Experimentally, bulk AgCuS (room-temperature orthorhombic (beta), Cmc21) has a band gap of 1.25 eV (powder, 300 K, diffuse reflectance). At the DFT (r2SCAN) level, AgCuS(1 0 0) surface (Pnma, No. 62) (t_film = 11.9 Å) shows a calculated E_g of 0.4 eV.

At the PBEsol+DMFT level, Cd(Ti) (next to 9 Pd and 5 Ti) in Ti3Pd5 (P4/mmm, No. 123) (16.7% Cd doping) shows a largest paramagnetic-state d-shell local moment at long times of 0.395 μ_B and a largest unscreened (instantaneous) d-shell local moment of 1.664 μ_B.

At the WC level, As substituting for Al in Ti4AlN3 (P63/mmc) (25% As) shows a calculated E_LUMO − E_HOMO of 0.000 eV.

According to DFT (PBEsol), Ta(Hf) in HfZr3WC5 (R3m, No. 160) (1 out of 4) (remark: doubtful: the cells may differ in a second way, such as a distortion that only some of them made, so their differences needn't come from the stated change) has an average DOS within approximately ±0.4 eV of the Fermi level of 0.223 states/eV per atom.